Within PET-OMAD-S (machine-learned potential), Ag₂CdGeS₃Te (Cm, monoclinic) is found to have a volume of 24.1 Å³ per atom.
Within PET-MAD-S 1.6 (machine-learned potential), CaLaAgSe₃ (P2₁/m, monoclinic) is found to have a volume of 27.0 Å³ per atom.
ordered Zn₀.₅Cd₀.₅Te (P4̄m2, tetragonal) was studied in PET-OMat-S (machine-learned potential), where its volume equals 32.8 Å³ per atom.
Within Stillinger-Weber (force field), Zn₅HgSe₃Te₃ (P3m1, trigonal) (at 1 GPa) is found to have a volume of 26.0 Å³ per atom.
Within r²SCAN, BaZnGa₂Ge (I4̄m2, tetragonal) is found to have a volume of 22.2 Å³ per atom.
La₂PdZnO₆ (R3̄, rhombohedral) was studied in MACE-MPA-0 (machine-learned potential), where its volume equals 12.8 Å³ per atom.
Zr₃CuP (Cmcm, orthorhombic) was studied in BEEF-vdW, where its volume equals 19.8 Å³ per atom.
Ti₄Mn₃Rh (P4/mmm, tetragonal) (-1.5% uniaxial strain along [110]) was studied in r²SCAN, where its volume equals 13.4 Å³ per atom.
Within PBEsol+D3(BJ), ordered Ga₀.₅Al₀.₅Se (P6̄m2, hexagonal) (-3% biaxial strain in the (0001) plane) is found to have a volume of 22.3 Å³ per atom.
Within PET-OMat-S (machine-learned potential), Cd₄TaNbO₉ (P3c1, trigonal) is found to have a volume of 13.6 Å³ per atom.
In₃S₄ (P4̄3m, cubic) was studied in PBEsol, where its volume equals 27.0 Å³ per atom. Measurements on In3S4 (Fd-3m) find a volume of 22.02 Å³/atom (diffraction).
Within rev-vdW-DF2, GeI4 (I-42m) is found to have a volume of 43.1 Å³ per atom. In experiments on GeI4 (Pa-3), the volume is 42.02 Å³/atom (diffraction).
YSc₂Pd₃ (P4/mmm, tetragonal) (-0.8% biaxial strain in the (001) plane) was studied in PBEsol, where its volume equals 18.3 Å³ per atom.
Zn₂Si₂PSb₂As (P1, triclinic) was studied in PBEsol, where its volume equals 23.4 Å³ per atom.
Within PBEsol, LaNiBi₂ (P4/nmm, tetragonal) is found to have a volume of 25.2 Å³ per atom.
Within PBEsol, Ba₂CdSe₂F₂ (P4̄m2, tetragonal) is found to have a volume of 24.2 Å³ per atom.
Rb2Na3Br5 (C2/m) (+1% uniaxial strain along [001]) was studied in r²SCAN (remark: doubtful: differences from other cells or methods may come from unequal k-meshes, smearings or other settings), where its volume equals 32.6 Å³ per atom.
Within MACE-MPA-0 (machine-learned potential), Fe3Pd4 (R3) is found to have a volume of 14.3 Å³ per atom.
Y3GaAl3P7 (R3m) was studied in HSE06, where its volume equals 24.5 Å³ per atom.
C₄H₂₀Cl₆Ir₂O₆ (P1̄, triclinic) (+0.8% biaxial strain in the (001) plane) was studied in r2SCAN+D3(BJ), where its volume equals 11.0 Å³ per atom.
Within PET-OMat-S (machine-learned potential), TiPt4Al3 (P4/mmm) is found to have a volume of 15.0 Å³ per atom.
Sc₅Sb₄Se (I4/m, tetragonal) was studied in WC, where its volume equals 23.7 Å³ per atom.
BaCaCd₄As₄ (Cmmm, orthorhombic) was studied in PBEsol, where its volume equals 24.4 Å³ per atom.
KRbCd2Rh2Cl12 (C2) was studied in PBEsol, where its volume equals 28.2 Å³ per atom.